Computed values

formula & space group & theory & remark & net spin moment [μB/atom] & observed \\
\hline
CoFe7 & Fm-3m & PBEsol+SOC & doubtful & 0.40 & - \\
delafossite CuFeO2 & R-3m & HSE06 & - & 1.25 & saturation moment per atom = 1.25 μB (delafossite, rhombohedral, powder, in a saturating field, 8 K, pulsed-field magnetization) \\